DFT results

Compound  Space group  System  Functional  Remark  Result  measured
Sr<sub>2</sub>Y  No. 166  -  AM05  -  enthalpy of formation 0.19 eV/atom  -
Au<sub>2</sub>Cu<sub>3</sub>In  No. 187  -  DFT (PBEsol)  -  average volume per atom 15.4 Å³ per atom  -
CuCNS  No. 186  +3.6% shear, axes [0001] and [1-100]  DFT (PBEsol)  -  E<sub>strained</sub> − E<sub>unstrained</sub> 0.630 meV atom⁻¹; shear stress component 0.339 GPa  -
LaAg<sub>3</sub>In<sub>2</sub>  No. 65  -  DFT (PBEsol)  -  enthalpy of formation -0.31 eV/atom  -
Na<sub>4</sub>H<sub>4</sub>TeS<sub>3</sub>  No. 8  -  DFT (PBEsol)  -  directional harmonic mean hole mass ⟨1/m<sub>h</sub>*⟩⁻¹ 0.944 m₀  -
PdP<sub>2</sub>O<sub>6</sub>  No. 53  [100] axis strained uniaxially by +3%  HSE06 hybrid DFT  -  calculated lowest direct bandgap 3.944 eV; E<sub>strained</sub> − E<sub>unstrained</sub> 4.778 meV atom⁻¹; stress along the uniaxial loading direction (positive for tension) 3.735 GPa  -
TiNb2Al9  Fmmm  at 10 GPa  r2SCAN meta-GGA  without LO-TO splitting  highest-frequency Γ mode without LO–TO splitting 426 1/cm  -
BaTaBiO<sub>6</sub>  No. 149  -  HSE06 hybrid DFT  -  calculated band gap 3.02 eV  -
Cs2LiOCl  P4/mmm  -  DFT-LDA  -  conduction-band effective mass 0.39 m₀  -
AgHg<sub>2</sub>GaS<sub>4</sub>  No. 121  -  mTASK  -  directional harmonic mean hole mass ⟨1/m<sub>h</sub>*⟩⁻¹ 0.502 m₀  -
ω-iron  -  -  r2SCAN+SOC  -  magnetic moment per atom 2.83 μB/atom  Fe (bcc, Im-3m): saturation moment per atom 2.2 μB
V<sub>5</sub>Pt  No. 65  -  HSE12s  without LO-TO splitting  highest-frequency Γ mode without LO–TO splitting 323 1/cm  -
NaSnAs  No. 186  -  rev-vdW-DF2  -  average volume per atom 27.5 Å³ per atom  -
YZrCu<sub>2</sub>Sn<sub>2</sub>  No. 187  -  HSE06 hybrid DFT  -  c<sub>33</sub> 113.6 GPa; c<sub>44</sub> 66.68 GPa; Poisson's ratio (Hill) 0.243; polycrystalline longitudinal elastic wave velocity v<sub>l</sub> 4.776 km s⁻¹; isotropic aggregate V<sub>S</sub> 2.784 km s⁻¹; elastic-constant Debye temperature T<sub>D</sub> 336.9 K  -
Ta<sub>3</sub>Se<sub>2</sub>  No. 139  -  rVV10  -  c<sub>33</sub> 60.99 GPa; c<sub>44</sub> 10.88 GPa; Poisson's ratio (Hill) 0.288  -
Ga<sub>2</sub>Al<sub>3</sub>As<sub>4</sub>P  No. 160  -  EV93  -  directional harmonic mean hole mass ⟨1/m<sub>h</sub>*⟩⁻¹ 0.243 m₀  -